Cs2Pt3S4 [Fmmm] | DFT-PBEsol (remark: doubtful) | electron band mass 1.07 m₀
La2TeI2 [R-3m], free-standing 2D crystal, 2-layer-thick film | PBE+D3(BJ) | cleaving energy 0.26 J/m2
ordered Sn0.25Ge0.75Se0.5Te0.5 [Pm], neutral Sn_{Te} defect (6-fold site), 32-atom cell, chemical potentials of the pure elements | RPBE (remark: doubtful: it includes the strain energy of another functional's geometry) | defect formation enthalpy ΔHf 1.44 eV
Al2Cu (0001) surface [P-3m1], 6.2 Å thin film | DFT-PBEsol (remark: doubtful) | DOS near EF (about ±0.2 eV) 0.405 states/eV per atom
MgCd [Pmma], (110) surface, 8.2 Å film | DFT (LDA) | vacuum work function 4.01 eV
In2AlP2As [P3m1], (11-20) surface, 8.2 Å film | HSEsol | electron affinity 3.88 eV
Al2NP (11-20) surface [R3m], 7.0 Å thin film | hybrid DFT (HSE06) | electron affinity 3.60 eV
MgZn5O6 (10-10) surface [P31m], 4.9 Å thin film | HSE06@PBE | calculated min. direct gap 3.575 eV
TlSbPBr [R3m], neutral Tl_{Sb} defect, 28-atom cell, chemical potentials of the pure elements | DFT-PBEsol | defect formation enthalpy ΔHf 0.21 eV
ordered Hf0.5Zr0.5N (11-20) surface [P-6m2], 6.3 Å thin film | DFT-PBE | E_surf 2.39 J/m2
LaYNb2O8 [C2], neutral Va_{O} defect (site 2 of 4), simulation box of 24 atoms | DFT-PBEsol | average outward movement of the atoms coordinating the defect site 0.025 Å | largest host-atom relaxation distance 0.132 Å
vacancy-ordered double perovskite Cs2SnCl6 | HSE06@PBE | calculated min. direct gap 4.043 eV; vs measured: optical gap 4.89 eV (powder, diffuse reflectance)
high-temperature BaSiO3 | DFT-PBEsol | enthalpy of formation -3.04 eV/atom; vs measured: formation enthalpy -1623.6 kJ/mol, or -3.3655 eV/atom (298 K)
SnSi4Ge2C3 [Cm] | DFT-PBE | atomic volume 15.5 Å3/atom
SrCu2O2 [I4_1/amd], N_{O} defect, 25% N doping | RPBE | calculated max. energy gap near EF 1.137 eV | calculated gap between the highest occupied and lowest unoccupied levels 0.000 eV; vs measured: SrCu2O2 (I41/amd): band gap 3.2 eV (p-type)
tetradymite-type Bi2Se2Te, free-standing 2D crystal, layer number N = 1 | DFT-PBEsol | calculated min. direct gap 1.302 eV; vs measured: bulk Bi2Se2Te (alloy, R-3m): band gap 0.25 eV (ARPES at 10-80 K)